BiSbSe3, 2D sheet; PBE; average nearest-neighbour interatomic distance 2.884 Å; thickness t measured between outermost atomic centres 6.975 Å; lattice parameter a 4.124 Å; avg. 1NN shell distance (Se site) 2.955 Å
tetragonal Zr2BiNaO6 (P4mm, tetragonal); PBE (remark: doubtful); harmonic mean of the directional hole effective masses 1.905 mₑ
KYSn2O6 (P4/mmm); r2SCAN; V/N 13.0 Å3/atom
tetragonal AlYIn2N4 (I-42m, tetragonal); PET-MAD-S 1.6 (machine-learned potential) (remark: without LO-TO splitting); highest Γ-point phonon frequency 653 cm^-1
MnP-type palladium monosilicide (Pnma, orthorhombic); PET-OMAD-S (machine-learned potential); V/N 14.5 Å3/atom; vs expt.: volume 14.65 Å³/atom (diffraction)
CaPbZr2O6 (P4mm); PBE (remark: doubtful: it includes the strain energy of another functional's geometry); total energy with respect to the P4/mmm structure -44.99 meV/atom
cubic perovskite YAlO3 (Pm-3m); PBEsol; lowest optical-branch frequency at the BZ center (negative for an imaginary mode) -79.98 cm^-1; average high-frequency dielectric constant 4.682; vs expt.: YAlO3 (orthorhombic distorted perovskite (Pbnm), Pnma): electronic permittivity 3.625 (single crystal, along b, 300 K, spectroscopic ellipsometry)
tetragonal Co3Cd2O5 (I-4m2, tetragonal); PBEsol; ΔEf -0.79 eV atom⁻¹
Sc2In3AlN6 (Cm), -3.6% biaxial strain in the (001) plane; PBE; longest Sc bond length in the first coordination shell 2.446 Å; out-of-plane strain normal to (001) 4.882 %
AgCuAl (Imm2); MACE-MPA-0 (machine-learned potential) (remark: doubtful); lowest optical-branch frequency at the BZ center (negative for an imaginary mode) 123.9 cm^-1
trigonal NbTi2CP2 (P3m1, trigonal); PBE (remark: doubtful: it includes the strain energy of another functional's geometry); ΔEf -0.89 eV atom⁻¹
orthorhombic ReWO6 (Pmma, orthorhombic); LDA (remark: doubtful); N(E) within ~0.4 eV of EF 0.212 states/eV per atom
W2NbS5Se, 2D sheet, uniaxial strain εxx = +3%, x ∥ shortest lattice vector; r2SCAN (remark: doubtful); vacuum work function 5.95 eV
trigonal HfSi4C5 (P3m1, trigonal); r2SCAN; calculated band gap Eg 1.30 eV
CdI2-type hafnium disulphide, uniaxially strained by -2% along [1-100]; r²SCAN+D3(BJ)-ATM (remark: without LO-TO splitting); highest Γ-point phonon frequency 339 cm^-1; vs expt.: unstrained HfS2 (1T, P-3m1): highest zone-centre phonon 340.2 cm⁻¹ (300 K, Raman scattering)
Ca2ZrSnO6 (I4/m); PBE; V/N 13.2 Å3/atom
hexagonal GaS (gallium(II) sulfide) (P63mc, hexagonal); LDA; V/N 20.8 Å3/atom; vs expt.: GaS (P63/mmc): volume 21.57 Å³/atom (diffraction)
orthorhombic Zr2SrBaO6 (Imm2, orthorhombic), ε_biax = -1% in the (010) plane; PBEsol; conduction-band effective mass 0.68 mₑ
rhombohedral NiCo3Si4 (R3, rhombohedral), ε_biax = +3% in the (0001) plane; r2SCAN; N(E) within ~0.2 eV of EF 0.393 states/eV per atom
TiHfC2 (P3m1); PBEsol; calculated band gap Eg 0.00 eV
hexagonal In2Cu2AgAu (P-6m2, hexagonal); PET-OMat-S (machine-learned potential); lowest optical-branch frequency at the BZ center (negative for an imaginary mode) -47.85 cm^-1
GaAl2Sb3 (Imm2), +2.25% uniaxial strain along [010], other dimensions held; PBEsol (remark: without LO-TO splitting); highest Γ-point phonon frequency 305 cm^-1
hexagonal Cr2PAs (P-6m2, hexagonal), at p = 3 GPa; PBEsol; N(E) within ~0.2 eV of EF 0.708 states/eV per atom; spin polarization ratio near the Fermi energy 21.78 %; largest atomic spin magnetic moment 1.949 μ_B
orthorhombic Si4C3Ge (Amm2, orthorhombic), uniaxially strained by -1% along [001]; r2SCAN; longest Ge bond length in the first coordination shell 2.217 Å; average Poisson strain 0.270 %
orthorhombic CuNi (Pmmn, orthorhombic), ε_biax = +1.5% in the (001) plane; rSCAN; N(E) within ~0.2 eV of EF 0.896 states/eV per atom; avg. Fermi velocity vF 2.656 10⁵ m/s; spin polarization ratio near the Fermi energy -58.45 %; largest atomic spin magnetic moment 0.419 μ_B
Ti3AlN (Pm-3m), -1.5% uniaxial strain along [110]; PBE; strain-induced change in total energy 0.582 meV/atom; longitudinal stress in uniaxial tension (+) or compression (−) -1.882 GPa
trigonal AlInGa2P4 (P3m1, trigonal), P3m1 atomic arrangement with 30% mixed pairs; LDA; calculated band gap Eg 0.86 eV
trigonal Co8Ta3Ti (P3m1, trigonal), +1.5% [0001] uniaxial strain, lateral dimensions fixed; LDA; average nearest-neighbour interatomic distance 2.448 Å; shortest bond length from Co to its first coordination sphere 2.304 Å; longest Co bond length in the first coordination shell 2.356 Å
monoclinic NiTa3Si4 (Pm, monoclinic), ε_biax = -1.5% in the (001) plane; RPBE (remark: doubtful: the average over energy may be far from the value at the Fermi level itself, and can even change the other way); N(E) within ~0.2 eV of EF 0.419 states/eV per atom
rhombohedral NbSe2 (niobium diselenide) (R-3m, rhombohedral); rev-vdW-DF2 (remark: without LO-TO splitting); highest Γ-point phonon frequency 302 cm^-1
HfZrO4 (P-4m2), at 3 GPa; revTPSS; calculated band gap Eg 4.33 eV
SnPbSeTe (R3m); rVV10; mass per unit volume 6.890 g/cc; average nearest-neighbour interatomic distance 3.130 Å; lattice parameter a 4.494 Å; average distance from the Pb site to its 6 nearest neighbors 3.209 Å